{"formula": "In₆PSb₂As₃", "sg": "C2, No. 5", "xc": "PET-MAD-S 1.6 (machine-learned potential)", "polycrystalline longitudinal sound velocity [km/s]": 3.908, "transverse sound velocity vt of the polycrystalline aggregate [km/s]": 2.074, "Debye characteristic temperature from elastic data [K]": 222.2}
{"formula": "post-perovskite magnesium metagermanate", "sg": "Cmcm, No. 63", "case": "(010) in-plane biaxial strain of -2%", "xc": "PBEsol", "cell volume per atom [A^3/atom]": 9, "experimental value": "unstrained MgGeO3 (C2/c): volume = 10.88 Å³/atom (293 K, diffraction)"}
{"formula": "orthorhombic iron tetraboride", "xc": "SOGGA", "enthalpy of formation [eV per atom]": -0.2}
{"formula": "Al4CO4", "sg": "Cmc21", "case": "+2.25% uniaxial strain along [001], other dimensions held", "xc": "HSE06", "calculated electronic band gap [eV]": 5.0}
{"formula": "ordered Ga₀.₂₅Al₀.₇₅N", "sg": "R3̄m, No. 166", "case": "uniaxially strained by +1.5% along [11̄00]", "xc": "HSE06", "calculated smallest valence-to-conduction band gap at the same k-point [eV]": 5.184, "experimental value": "Ga0.25Al0.75N (alloy, wurtzite, P63mc): band gap = 5.25 eV (film, 300 K, deep-UV photoluminescence)"}
{"formula": "CdAg", "sg": "R-3m", "xc": "HISS", "remark": "doubtful", "avg. Fermi velocity vF [10⁵ m/s]": 14.87}
{"formula": "magnesium telluride", "sg": "R3m, No. 160", "case": "under 1.5 GPa", "xc": "r2SCAN", "cell length a [angstrom]": 4.516, "c [angstrom]": 33.13, "crystallographic density Dx [g/cm³]": 3.880, "nearest-neighbor distance averaged over all atoms [angstrom]": 2.763, "minimum first-shell distance around Te [angstrom]": 2.761, "maximum first-shell bond length around tellurium [angstrom]": 2.767, "experimental value": "MgTe (wurtzite, P63mc) at ambient pressure: density = 3.86 g/cm³ (calculated (X-ray) density)"}
{"formula": "Ni₅PtB₆", "sg": "Cm, No. 8", "xc": "r²SCAN+rVV10", "cell volume per atom [A^3/atom]": 9}
{"formula": "BeZn₃Te₄", "sg": "Pm, No. 6", "xc": "PBEsol+U", "calculated electronic band gap [eV]": 1.7}
{"formula": "CuZnAs", "sg": "P6₃mc, No. 186", "case": "(112̄0) in-plane biaxial strain of +1.6%", "xc": "HSE12s", "strain energy per atom [meV per atom]": 3.315, "average in-plane normal stress (+ tensile, − compressive) [GPa]": 1.713}
{"formula": "MgAl₂Te₄", "sg": "R3̄m, No. 166", "xc": "DD-RSH-CAM", "calculated electronic band gap [eV]": 1.5}
{"formula": "Ca4AsSbO", "sg": "I4mm", "xc": "PBEsol", "remark": "doubtful", "static dielectric constant κ": 22}